Computed values

Calculations on YTaRu₂ (space group Fm-3m) with r2SCAN meta-GGA yield a calculated Eg of 0.00 eV. Calculations on Sr₂SnS₄ (space group Cmmm) with r2SCAN+rVV10 yield a ΔEf of -1.58 eV per atom. With r2SCAN+U, we obtain for CeHfV₂O₆ (space group P1) a cell volume per atom of 12.2 Å³ per atom. With r2SCAN meta-GGA, we obtain for Fe₅B₂P (space group I4/mcm) an average QTAIM atomic volume of Fe of 9.5 Å^3, an average QTAIM atomic volume of B of 8.0 Å^3 and an average QTAIM atomic volume of P of 13.9 Å^3. Calculations on Pt(NH₃)₄Cl₂ (space group I4/mmm) with r2SCAN+rVV10 yield a binding energy per atom relative to free atoms (SOC included) of 3.46 eV per atom. Calculations on Sc2VInN (space group P4/mmm) with r2SCAN+SOC yield an orbital moment of V for c-axis magnetisation of -0.022 μB and an orbital contribution to the V magnetic moment with spins oriented along the a axis of -0.025 μB. Calculations on LiN₂HO₆ (space group C2/c) with r2SCAN meta-GGA yield a hole effective mass at 2° from the a axis of 3.1 m_0, a b-axis hole mass mh,b of 6.2 m_0 and a hole effective mass at 2° from the normal to the ab plane of 33 m_0. Calculations on Co₂PtSi₂ (space group P4/mbm) with r2SCAN meta-GGA yield an electric field gradient Vzz at Co of -2.51 ×10²¹ V/m², an EFG asymmetry parameter η at the Co site of 0.76, an absolute value of eQV_zz/h at the cobalt nucleus of 25.5 MHz, a maximum cobalt nuclear quadrupole resonance (NQR) frequency of 5.13 MHz, an electric field gradient Vzz at Si of 1.69 ×10²¹ V/m² and an EFG asymmetry parameter η at the Si site of 0.87. With r2SCAN+U, we obtain for TlPuVCl₆ (space group P-31c) a per-atom electron population of the occupied V(3d) states of 3.6, a centroid of the occupied V 3d PDOS (E_VBM = 0) of -0.79 eV, a per-atom electron population of the occupied Cl(3p) states of 5.4 and a centroid of the occupied Cl 3p PDOS (E_VBM = 0) of -3.39 eV. With r2SCAN+rVV10, we obtain for LiGeBr₃ (space group R3c) an in-plane (ab) hole effective mass of 0.74 m_0 and a hole effective mass along the c axis of 0.82 m_0. Calculations on Nb₂Ge (space group Pnma) with r2SCAN meta-GGA yield a Re(ε) at 633 nm of 2.7 and an imaginary part of the dielectric function at 633 nm of 26. With r2SCAN shifted to the HSE06 gap, we obtain for Gd₂Zn₂SbAsO₂ (space group P4mm) an ordinary refractive index at 589 nm of 3.90 and a refractive index at 589 nm for light polarized along c of 3.59. With r2SCAN meta-GGA, we obtain for trigonal BaSi2 (space group P-3m1) a first-neighbor distance r(Si–Si) of 2.44 angstrom and a nearest-neighbour Ba–Si distance of 3.31 angstrom. Calculations on Y₄MgGa₁₂ (space group Im-3m) with r2SCAN meta-GGA yield an electric field gradient Vzz at Y of 3.81 ×10²¹ V/m², an EFG asymmetry parameter η at the Y site of 0.00 and an electric field gradient Vzz at Mg of 0.00 ×10²¹ V/m². With r2SCAN meta-GGA, we obtain for TaIr₂Cu (space group I4/mmm) a ħω_p of 5.73 eV, an RMS Fermi velocity of 6.17 ×10⁵ m/s, an interconnect figure of merit ρλ of 9.88 ×10⁻¹⁶ Ω m², an ωp,min of 4.75 eV, a plasma frequency along the direction where it is highest of 7.32 eV and a ρλ along the most favorable axis of 6.38 ×10⁻¹⁶ Ω m². With r2SCAN meta-GGA, we obtain for KNa₂AuO₂ (space group Pnnm) an average QTAIM atomic volume of K of 19.9 Å^3, an average QTAIM atomic volume of Na of 9.2 Å^3, an average QTAIM atomic volume of Au of 31.6 Å^3 and an average QTAIM atomic volume of O of 18.6 Å^3. With r2SCAN meta-GGA, we obtain for NiRh4Ga3 (space group Pmmm) a mean Bader effective charge QB of Ni of 0.28 e, a mean Bader effective charge QB of Rh of -0.58 e and a mean Bader effective charge QB of Ga of 0.68 e. With r2SCAN meta-GGA, we obtain for La₃Zn₂In₃ (space group Cmcm) an ε2 at 0.5 eV excluding the intraband (Drude) term of 54, an ε2 at 0.75 eV excluding the intraband (Drude) term of 42, an ε2 at 1 eV excluding the intraband (Drude) term of 33, an ε2 at 1.25 eV excluding the intraband (Drude) term of 31, an ε2 at 1.5 eV excluding the intraband (Drude) term of 26 and an ε2 at 2 eV excluding the intraband (Drude) term of 22. Calculations on SrNi4SbAs2 (space group P4/mmm) with r2SCAN meta-GGA yield an electric field gradient Vzz at As of -0.31 ×10²¹ V/m², an EFG asymmetry parameter η at the As site of 0.00, an absolute value of eQV_zz/h at the arsenic nucleus of 2.30 MHz and a maximum arsenic nuclear quadrupole resonance (NQR) frequency of 1.15 MHz. Calculations on Y₂ScPtAu₂In₃ (space group Amm2) with r2SCAN meta-GGA yield a DOS at the Fermi level (SOC included) of 0.45 per eV per atom. With r2SCAN meta-GGA, we obtain for Y₂HfCu₄Ge₄ (space group Immm) a nearest-neighbour Cu–Ge distance of 2.41 angstrom, a nearest-neighbour Hf–Ge distance of 2.83 angstrom and a nearest-neighbour Y–Cu distance of 2.95 angstrom. With r2SCAN meta-GGA, we obtain for the Mössbauer signal from 119Sn nuclei in SrAu₃Sn₃ (space group Pmmn) a mean isomer shift δ with respect to CaSnO₃ or SnO₂ of 2.26 mm/s. Calculations on MgMnV₅O₁₂ (space group P1) with r2SCAN+U yield a mean Bader effective charge QB of Mg of 1.78 e, a mean Bader effective charge QB of Mn of 1.61 e, a mean Bader effective charge QB of V of 2.16 e and a mean Bader effective charge QB of O of -1.18 e. Calculations on Zr₂PtAl₃ (space group R-3m) with r2SCAN meta-GGA yield a mean Bader effective charge QB of Zr of 1.21 e, a mean Bader effective charge QB of Pt of -3.62 e and a mean Bader effective charge QB of Al of 0.40 e. With HSE06 hybrid DFT, we obtain for TiVBr6 (space group P-31m) a largest unsigned sphere-projected magnetic moment among vanadium sites of 2.35 μB. Calculations on C2H5NO (space group R3c) with r2SCAN+rVV10 shifted to the HSE06 gap yield an ordinary refractive index at 589 nm of 1.58 and a refractive index at 589 nm for light polarized along c of 1.50. With r2SCAN+rVV10, we obtain for C₂₆H₂₄Br₂CuN₄O₈ (space group P-1) an E_above_hull of 226 meV per atom, an E_coh of 4.99 eV per atom and a ρ_calc of 1.85 g/cm^3. Calculations on LiNp₅S₈ (space group P1) with r2SCAN meta-GGA yield a cell volume per atom of 21.8 Å³ per atom. Calculations on LaPd₂Zn₉ (space group I4₁/amd) with r2SCAN meta-GGA yield a color coordinate L* of 84, a CIELAB red-green coordinate a* of -3, a yellowness (b*) of 7 and a chroma in the CIE L*a*b* colour space of 8. With r2SCAN+U, we obtain for Li2GeVO5 (space group P4/nmm) a splitting between the top valence band and the next same-spin band of 0.00 eV. Calculations on TlPbPS₄ (space group Pnma) with r2SCAN+rVV10 yield a cell volume per atom of 25.0 Å³ per atom. When it is measured, the volume is 25.05 Å³/atom (293 K, diffraction). With HSE06 hybrid DFT, we obtain for Ba₆Si₂HBr₃ (space group C2/m) a calculated smallest direct gap of 0.61 eV, a calculated E_gap with SO coupling of 0.45 eV and a calculated Eg^dir (with SOC) of 0.61 eV.